{"compound": "MoMn2Ga (110)", "space_group": "P4/mmm, No. 123", "system": "6.3 Å film", "method": "r2SCAN", "remark": "doubtful", "electronic DOS in a window of about ±0.2 eV centered on the Fermi energy [states/eV per atom]": 0.640, "spin polarisation near the Fermi level [%]": 3.71, "highest spin moment of any atom [Bohr magnetons]": 3.809}
{"compound": "TaCo6Si6 (10-11)", "space_group": "P6/mmm, No. 191", "system": "10.9 Å film", "method": "r2SCAN+rVV10", "vacuum work function [eV]": 5.11}
{"compound": "Pt5Al", "space_group": "C2/m, No. 12", "method": "PBEsol", "bulk modulus [GPa]": 258}
{"compound": "Ca2AsH (001)", "space_group": "P4/nmm, No. 129", "system": "8.1 Å film", "method": "HSE06", "slab thickness d between the centres of the outermost atoms [Å]": 5.766, "shortest nearest-neighbor distance [Å]": 2.161}
{"compound": "Cu2HgSiS4", "space_group": "I-42m", "system": "(100) surface, 5.4 Å film", "method": "PBEsol", "computed min. direct gap [eV]": 0.966}
{"compound": "Ba2Si3", "space_group": "Cmcm, No. 63", "method": "r2SCAN", "ΔH_f [eV/atom]": -0.47}
{"compound": "KRbReBr6", "space_group": "F-43m, No. 216", "method": "r2SCAN", "remark": "not the ground state; doubtful", "electron effective mass [m_e]": 1.40}
{"compound": "L12 TiPd3", "space_group": "Pm-3m", "system": "(311) surface, 5.8 Å film", "method": "LDA", "electronic DOS in a window of about ±0.2 eV centered on the Fermi energy [states/eV per atom]": 0.587}
{"compound": "Fe5Co7Pt2", "space_group": "C2/m, No. 12", "system": "neutral Co-on-Fe antisite (Co_Fe) (next to 8 Co), 28-atom cell", "method": "HSE06", "electronic DOS in a window of about ±0.4 eV centered on the Fermi energy [states/eV per atom]": 0.350, "spin polarisation near the Fermi level [%]": -36.30, "total magnetic moment per cell [Bohr magnetons]": 59.64, "highest spin moment of any atom [Bohr magnetons]": 3.333}
{"compound": "FeNiZn2", "space_group": "P4mm", "method": "PBEsol+DMFT", "max. long-lived d moment (PM state) [Bohr magnetons]": 1.886, "largest instantaneous d-shell magnetic moment [Bohr magnetons]": 2.349}
{"compound": "CaTi2O4", "space_group": "Cmcm, No. 63", "system": "Pt-on-Ca substitution (Pt_Ca), 1 in 6", "method": "r2SCAN", "electronic DOS in a window of about ±0.4 eV centered on the Fermi energy [states/eV per atom]": 0.378}
{"compound": "La2IrSn8", "space_group": "Cmmm", "method": "r2SCAN", "electronic DOS in a window of about ±0.4 eV centered on the Fermi energy [states/eV per atom]": 0.396}
{"compound": "Ca3PdIn3Sn2 (10-10)", "space_group": "P-62m, No. 189", "system": "6.5 Å film", "method": "BEEF-vdW", "vacuum work function [eV]": 3.85}
{"compound": "K2SrThS4", "space_group": "P2/m", "method": "r2SCAN", "a [Å]": 7.401, "cell parameter along the b axis [Å]": 4.271, "lattice constant c [Å]": 7.716}
{"compound": "stannite-type Cu2CdGeTe4", "system": "Pd-on-Cu substitution (Pd_Cu), 1 in 8", "method": "MACE-MPA-0 (machine-learned potential)", "substitutional energy [eV]": 0.04}
{"compound": "Pt5CdP", "space_group": "P4/mmm", "method": "r2SCAN+SOC", "electronic DOS in a window of about ±0.4 eV centered on the Fermi energy [states/eV per atom]": 0.430}
{"compound": "PtTa2Te2Se4", "space_group": "C2/m, No. 12", "method": "optPBE-vdW", "remark": "doubtful: it includes the strain energy of another functional's geometry", "E_mix (ref. PtTa2Se6 and PtTa2Te6, both C2/m) [meV atom⁻¹]": -6.966}
{"compound": "3R delafossite YCuO2 (10-10)", "system": "5.1 Å film", "method": "PBEsol", "surface energy σ [J m⁻²]": 1.83}
{"compound": "BaAg2Sb2", "space_group": "P4/nmm, No. 129", "method": "PBEsol", "C33 [GPa]": 80.39, "C44 [GPa]": 24.18, "Poisson's ratio (Voigt–Reuss–Hill average)": 0.354, "aggregate compressional wave velocity V_P [km s⁻¹]": 3.390, "transverse acoustic velocity v_T in polycrystalline form [km s⁻¹]": 1.613, "Debye temperature (elastic) [K]": 182.1}
{"compound": "ordered W0.25Mo0.75P1.5Sb0.5", "space_group": "Cm, No. 8", "method": "LDA", "electronic DOS in a window of about ±0.4 eV centered on the Fermi energy [states/eV per atom]": 0.233}
{"compound": "Ga2NP", "space_group": "Cm, No. 8", "system": "neutral P-on-Ga antisite (P_Ga) (site 3 of 4), 32-atom cell, from the pure elements", "method": "PET-MAD-S 1.6 (machine-learned potential)", "defect formation energy [eV]": 2.01}
{"compound": "FePd2Cu (110)", "space_group": "P4/mmm, No. 123", "system": "5.8 Å film", "method": "HSE06", "remark": "doubtful: it includes the strain energy of another functional's geometry", "surface energy σ [J m⁻²]": 1.43}
{"compound": "ordered Hf0.5Ti0.5SSe", "system": "2D form", "method": "HSE06", "computed widest DOS gap near the Fermi level E_F [eV]": 0.873, "computed energy gap between occupied and unoccupied states [eV]": 0.873}
{"compound": "Pd8GaGe2", "space_group": "Immm, No. 71", "method": "r2SCAN+rVV10", "electronic DOS in a window of about ±0.4 eV centered on the Fermi energy [states/eV per atom]": 0.328}
{"compound": "NbPtCu4", "space_group": "F-43m, No. 216", "system": "Au-on-Cu substitution (Au_Cu), 1 in 16", "method": "mBEEF", "electronic DOS in a window of about ±0.4 eV centered on the Fermi energy [states/eV per atom]": 0.466}
{"compound": "PVS4", "space_group": "C2/m, No. 12", "system": "2D form, 2 layers", "method": "rVV10", "vacuum work function [eV]": 5.30}
{"compound": "Ta2WMoO11", "space_group": "R3m, No. 160", "method": "DSH", "computed widest DOS gap near the Fermi level E_F [eV]": 5.548, "computed energy gap between occupied and unoccupied states [eV]": 5.548}
{"compound": "cadmium carbodiimide (11-20)", "space_group": "R-3m, No. 166", "system": "12.3 Å film", "method": "r2SCAN+D3(BJ)", "computed bandgap energy [eV]": 2.55}
{"compound": "monazite lanthanum(III) phosphate", "observed": "a = 6.839, b = 7.075, c = 6.508 Å (monazite, P21/n setting, powder XRD, on the paper's own axes)", "method": "r2SCAN", "a [Å]": 6.511, "cell parameter along the b axis [Å]": 7.098, "lattice constant c [Å]": 8.299}
{"compound": "Zr2AuAl2", "space_group": "P4/mbm, No. 127", "system": "Pt-on-Au substitution (Pt_Au), 1 in 8", "method": "AM05", "remark": "doubtful: it includes the strain energy of another functional's geometry", "substitutional energy [eV]": -0.92}
{"compound": "AgBSe2", "space_group": "I-42d", "system": "(110) surface, 6.0 Å film", "method": "PET-MAD-S 1.6+D3(BJ) (machine-learned potential)", "surface energy σ [J m⁻²]": 0.41}
{"compound": "Ti5Sn", "system": "slab cut parallel to the (100) plane, about 8 Å thick", "method": "PBEsol", "vacuum work function [eV]": 4.06}